DFT results

Task: estimate the PBEsol result for the sodium bismuth telluride NaBiTe2 (space group R3m).
Answer: static permittivity 35.4

Task: estimate the PBEsol result for the beryllium osmium germanide BeOsGe (space group I4mm) (at the lattice parameters of BeOsSi).
Answer: static permittivity 33.3

Q: What does r2SCAN give for ordered Rb0.2Cs0.8F (space group C2/m)?
A: The static permittivity is 8.0.

Q: What does r2SCAN give for ordered Mg0.5Zn0.5S0.25Te0.75 (space group Pmm2)?
A: The static permittivity is 9.1.

Q: What does r2SCAN give for InZnCsBr2Cl4 (space group C2)?
A: The static permittivity is 7.4.

Q: What does PBEsol give for FrRbKNaOBr2 (space group Imm2)?
A: The static permittivity is 10.0.

Task: estimate the r2SCAN result for post-perovskite magnesium metagermanate (space group Cmcm) (+2.25% [010] uniaxial strain, lateral dimensions fixed).
Answer: static permittivity 26.5
Experiment gives unstrained MgGeO3 (Pbca) a static permittivity of 6.8 (polycrystal, microwave dielectric measurement).

Q: What does PBEsol give for Ca3GeO5 (space group P-43m)?
A: The static permittivity is 12.0.

Task: estimate the r²SCAN+D3(BJ) result for Nb2O5 (space group C2/m).
Answer: static permittivity 68.6
Experimentally, Nb2O5 (amorphous) has a static permittivity of 41.4 (ac value).

Q: What does r2SCAN give for ordered Zn0.5Cd0.5P2 (space group Pc)?
A: The static permittivity is 10.3.

Q: What does PBEsol give for the rubidium cesium arsenide RbCs2As (space group Fm-3m) (remark: doubtful)?
A: The static permittivity is 25.7.

Task: estimate the r²SCAN+D3(BJ)-ATM result for zinc-blende boron phosphide (space group F-43m) (-2% [110] uniaxial strain).
Answer: static permittivity 8.9
Measurements on unstrained BP (cubic, F-43m) find a static permittivity of 11 (298 K).